Simulation summary

crystal	space group	case	method	remark	result	expt.
ZrAl8	I4/mmm, no. 139	-	DFT (PBE)	-	volume 17.1 Å³ per atom	-
La2CoSnO6	Fm-3m, no. 225	external pressure of 10 GPa	hybrid DFT (HSE06)	-	largest spin moment on one atom 0.819 μB	-
Ti2PtNiSi2	Pmn21, no. 31	biaxially strained by +1.5% in the (010) plane, cell otherwise fixed	SevenNet-l3i5 (machine-learned potential)	-	energy relative to the unstrained cell 7.591 meV/atom; mean in-plane stress, positive in tension 5.547 GPa	-
Ga5BN4Sb2	P3m1, no. 156	-	DFT-LDA	doubtful: it includes the strain energy of another functional's geometry	formation energy -0.27 eV per atom	-
ordered Sc0.5In0.5N	R-3m, no. 166	external pressure of 12 GPa	DFT (PBEsol)	-	static dielectric constant 33.1	-
rhombohedral CsGeBr3	R3m, no. 160	(0001) plane strained biaxially by +2%	DFT (PBE)	-	calculated smallest direct gap 1.571 eV	-
In2Al2PAs3	Pmm2	-	r2SCAN+rVV10	-	calculated band gap 1.39 eV	-
LiZnP	F-43m	-	SCAN	-	volume 15.4 Å³ per atom	volume 16.08 Å³/atom (diffraction)
ordered Cd0.4Hg0.2Zn0.4S	Cm, no. 8	+0.5% axial strain in the [010] direction	Stillinger-Weber (force field)	-	energy relative to the unstrained cell 0.175 meV/atom; uniaxial stress, positive in tension 0.545 GPa	-
InGa3Al2N6	P3m1	-	PET-MAD-S 1.6 (machine-learned potential)	-	elastic constant C44 82.49 GPa	-
ordered W0.75Mo0.25O3	P4/mmm, no. 123	(110) plane strained biaxially by -2%	PET-OMat-S (machine-learned potential)	-	volume 13.9 Å³ per atom	-
rocksalt MgO	-	(111) plane strained biaxially by +1.2%	rigid-ion Morse (force field)	-	volume 9.7 Å³ per atom	unstrained MgO (Fm-3m): volume 9.34 Å³/atom (296 K, diffraction)
fcc Ir	Fm-3m, no. 225	-	DFT (PBE)	-	lattice constant a 3.872 Å; density 22.00 g/cm³; mean distance to the nearest neighbour 2.738 Å	a = 3.839 Å (fcc, synthetic), density 22.5 g/cm³ (cubic)
Cd6SSe2Te3	Cm, no. 8	(001) plane strained biaxially by -1.5%	HSE06@PBE	-	calculated band gap 0.93 eV	-
Mn5Co4Pd	P4/mmm, no. 123	-	PET-OMat-S (machine-learned potential)	without LO-TO splitting	highest zone-center phonon frequency 302 cm⁻¹	-
Ti3AlB2	P63/mmc	-	DFT (r2SCAN)	doubtful: it includes the strain energy of another functional's geometry	formation energy -0.39 eV per atom	-